First-principles data

hexagonal titanium aluminum nitride (Ti2AlN) (P6_3/mmc, No. 194) by DFT (PBEsol) => a-axis length 2.965 angstrom, c-axis lattice parameter 13.52 angstrom; vs experimental value: a = 2.994 Å (hexagonal H phase)
hexagonal Sm (P6_3/mmc, No. 194) by DFT (PBE) => a-axis length 3.815 angstrom, c-axis lattice parameter 6.124 angstrom, volumetric mass density 6.471 g/cm³, mean NN distance 3.772 angstrom, minimum interatomic distance 3.772 angstrom; vs experimental value: a = 3.663, c = 5.845 Å (β, hcp, above 734 C), density = 7.353 g/cm³ (β (hcp), 723 K)
rhombohedral gallium aluminum oxide (GaAlO3) (R-3, No. 148) by DFT (PBE) => a-axis length 4.922 angstrom, c-axis lattice parameter 13.38 angstrom, volumetric mass density 5.135 g/cm³, mean NN distance 1.896 angstrom, mean bond length at the Al site for 6-fold coordination 1.930 angstrom
tetragonal niobium phosphide (NbP) (I4_1md, No. 109), Se_P, Se doping level: 10% by r2SCAN meta-GGA => a-axis length 3.350 angstrom, c-axis lattice parameter 11.47 angstrom, average distance from the dopant site to its 6 nearest neighbors 2.598 angstrom, volume change per atom 1.005 %
Cr3Si-type Nb3Sb, As_Sb, substituted fraction x = 1/8 by r2SCAN meta-GGA => a-axis length 5.263 angstrom, average distance from the dopant site to its 12 nearest neighbors 2.897 angstrom, volume change per atom -1.017 %
4H-SiC, Al_Si (site 2 of 2), substituted fraction x = 1/16 by r2SCAN meta-GGA => a-axis length 3.084 angstrom, c-axis lattice parameter 10.13 angstrom, average distance from the dopant site to its 4 nearest neighbors 1.972 angstrom, volume change per atom 1.042 %
monoclinic ZrSnS2Se2 (P2/m, No. 10) by PBE+D3(BJ) => a-axis length 5.890 angstrom, b-axis lattice constant 3.715 angstrom, c-axis lattice parameter 6.481 angstrom, volumetric mass density 5.061 g/cm³, mean NN distance 2.623 angstrom, mean bond length at the Zr site for 6-fold coordination 2.656 angstrom
PtHg2GaPb2 (R-3m) by DFT (PBE) => a-axis length 4.739 angstrom, c-axis lattice parameter 24.30 angstrom
monoclinic Si2GeO6 (C2, No. 5), N_O (site 1 of 3), N doping level: 16.7% by DFT (PBE) => a-axis length 8.849 angstrom, b-axis lattice constant 5.071 angstrom, c-axis lattice parameter 5.605 angstrom, average distance from the dopant site to its 2 nearest neighbors 1.780 angstrom, volume change per atom 2.372 %
Ba3TaTi2O9 (P-3m1) by DFT (PBE) => a-axis length 5.739 angstrom, c-axis lattice parameter 7.035 angstrom
BiTeCl (P63mc) by PBE+D3(BJ) => a-axis length 4.246 angstrom, c-axis lattice parameter 12.44 angstrom; vs experimental value: a = 4.245, c = 12.399 Å (hexagonal layered low-pressure phase, single crystal, single-crystal XRD)
monoclinic Zr3PtS4Te4 (Pm, No. 6) by r²SCAN+D3(BJ) => a-axis length 6.504 angstrom, b-axis lattice constant 3.817 angstrom, c-axis lattice parameter 12.56 angstrom
orthorhombic calcium mercury fluoride (CaHgF4) (Cmmm, No. 65) by DFT (PBEsol) => a-axis length 7.296 angstrom, b-axis lattice constant 7.396 angstrom, c-axis lattice parameter 3.620 angstrom, volumetric mass density 5.385 g/cm³, mean NN distance 2.258 angstrom, minimum interatomic distance 2.243 angstrom
B2 PdCu (Pm-3m), Ag substituting for Cu, 1 in 16 by DFT (PBEsol) => a-axis length 2.976 angstrom, average distance from the dopant site to its 8 nearest neighbors 2.650 angstrom, volume change per atom 1.399 %
rhombohedral ordered SnS0.5Se0.5 (R-3m, No. 166), Sb_Se, substituted fraction x = 1/7 by DFT (PBE) => a-axis length 4.232 angstrom, c-axis lattice parameter 20.73 angstrom, average distance from the dopant site to its 6 nearest neighbors 3.036 angstrom, volume change per atom 2.062 %
In2AsSb (P-4m2), Sn substituting for In (next to 4 As), 12.5% Sn by DFT-LDA => a-axis length 4.463 angstrom, c-axis lattice parameter 12.46 angstrom, average distance from the dopant site to its 4 nearest neighbors 2.668 angstrom, volume change per atom 1.608 %
cubic Li2AuCd intermetallic (Fm-3m, No. 225), In_Cd, substituted fraction x = 1/8 by r2SCAN meta-GGA => a-axis length 6.323 angstrom, average distance from the dopant site to its 8 nearest neighbors 2.761 angstrom, volume change per atom 0.602 %
monoclinic AlTaN2O (Cc, No. 9), Ti_Ta, substituted fraction x = 1/6 by DFT (PBE) => a-axis length 9.934 angstrom, b-axis lattice constant 6.097 angstrom, c-axis lattice parameter 5.450 angstrom, average distance from the dopant site to its 4 nearest neighbors 1.900 angstrom, volume change per atom -0.415 %
Fe2PtNi (P2/m), Cr substituting for Fe (next to 6 Fe, 4 Ni and 2 Pt), 1 in 16 by DFT (PBE) (remark: doubtful) => a-axis length 4.461 angstrom, b-axis lattice constant 2.672 angstrom, c-axis lattice parameter 4.523 angstrom, average distance from the dopant site to its 12 nearest neighbors 2.633 angstrom, volume change per atom -0.026 %
Ga2AlPAs2 (Imm2) by DFT (PBE) => a-axis length 4.005 angstrom, b-axis lattice constant 12.01 angstrom, c-axis lattice parameter 5.658 angstrom
monoclinic scandium indium aluminum nitride (Sc5InAlN7) (Cm, No. 8) by DFT (PBEsol) => a-axis length 13.69 angstrom, b-axis lattice constant 3.149 angstrom, c-axis lattice parameter 7.711 angstrom
Ag2ClBr (R-3m), Pb substituting for Ag, 1 in 14 by DFT (PBEsol) => a-axis length 3.989 angstrom, c-axis lattice parameter 19.36 angstrom, average distance from the dopant site to its 6 nearest neighbors 2.954 angstrom, volume change per atom 3.445 %
TaNbAsP (Imm2) by DFT (PBE) => a-axis length 3.374 angstrom, b-axis lattice constant 3.433 angstrom, c-axis lattice parameter 11.59 angstrom, volumetric mass density 9.397 g/cm³, mean NN distance 2.563 angstrom, minimum interatomic distance 2.535 angstrom
orthorhombic TaWGe2Si2 (Amm2, No. 38), Al_Ge (next to 5 Si, 2 Ta and 3 W), substituted fraction x = 1/12 by DFT (PBEsol) => a-axis length 4.645 angstrom, b-axis lattice constant 4.644 angstrom, c-axis lattice parameter 8.162 angstrom, average distance from the dopant site to its 10 nearest neighbors 2.697 angstrom, volume change per atom 0.077 %